Simulation summary

- NbZrGe<sub>2</sub>O<sub>8</sub> (space group I-4m2): MACE-MPA-0 (machine-learned potential) volume 11.9 Å³ per atom
- delta-niobium nitride, at 4.5 GPa: r²SCAN volume 10.9 Å³ per atom; vs observed: NbN (Fm-3m) at ambient pressure: volume = 10.52 Å³/atom (diffraction)
- AgLiCl2 (space group R-3m): PBE+D3 volume 19.2 Å³ per atom
- B1 yttrium nitride: GGA-PBEsol volume 14.3 Å³ per atom; vs observed: volume = 14.50 Å³/atom (diffraction)
- ordered RuGe<sub>0.5</sub>Si<sub>0.5</sub> (space group P4/mmm), at 8 GPa: BLYP volume 13.6 Å³ per atom
- Hf3VS8 (space group P-3m1): rVV10 volume 21.6 Å³ per atom
- orthorhombic BiNbTe4 (space group Imma): GGA-PBEsol volume 32.3 Å³ per atom
- ordered Ga<sub>0.5</sub>Al<sub>0.5</sub>As (space group P3m1): GGA-PBE volume 23.7 Å³ per atom
- body-centered cubic ruthenium: DFT-LDA volume 13.4 Å³ per atom; vs observed: Ru (P63/mmc): volume = 13.57 Å³/atom (diffraction)
- NaNbN2 (space group R-3m), +1% uniaxial strain along [1-100]: r²SCAN volume 12.0 Å³ per atom
- WMo2Si6 (space group C222), -0.8% uniaxial strain along [010]: GGA-PBEsol volume 13.2 Å³ per atom
- Mn3Cu3Sn2 (space group P-6m2): MACE-MPA-0 (machine-learned potential) volume 15.0 Å³ per atom
- LiC (space group Immm), -1.5% uniaxial strain along [001]: GGA-PBE volume 11.7 Å³ per atom; vs observed: unstrained LiC (Immm): volume = 11.99 Å³/atom (diffraction)
- H<sub>2</sub>CdGeO<sub>4</sub> (space group Pm), -1% biaxial strain in the (001) plane: SevenNet-l3i5 (machine-learned potential) volume 9.3 Å³ per atom
- La<sub>3</sub>AlO<sub>6</sub> (space group Cm): GGA-PBEsol volume 14.3 Å³ per atom
- CuBiO<sub>3</sub> (space group R-3c), at 6 GPa: MACE-MPA-0 (machine-learned potential) volume 13.3 Å³ per atom
- YInAlGaO<sub>6</sub> (space group R3): PET-OMat-S (machine-learned potential) volume 11.1 Å³ per atom
- Pt<sub>8</sub>In<sub>2</sub>Te (space group P4/mmm), -4.5% biaxial strain in the (001) plane: MACE-MPA-0 (machine-learned potential) volume 17.0 Å³ per atom
- TiZr2VSi4 (space group Pmm2): GGA-PBE volume 16.0 Å³ per atom
- CuCr<sub>2</sub>Se<sub>4</sub> (space group Fd-3m), +1.6% uniaxial strain along [001]: GGA-PBEsol volume 19.2 Å³ per atom; vs observed: unstrained CuCr2Se4 (Fd-3m): volume = 19.72 Å³/atom (293 K, diffraction)
- CrTiC<sub>2</sub> (space group R-3m): GGA-PBE (remark: doubtful) volume 9.2 Å³ per atom
- Ba2SnTiO6 (space group P4/mmm), +3% biaxial strain in the (001) plane: rigid-ion Morse (force field) volume 13.9 Å³ per atom
- Ni4GeSi3 (space group Pm): PW91 volume 12.7 Å³ per atom
- ordered Si<sub>0.5</sub>Ge<sub>0.5</sub> (space group P6<sub>3</sub>/mmc): GGA-PBE volume 18.4 Å³ per atom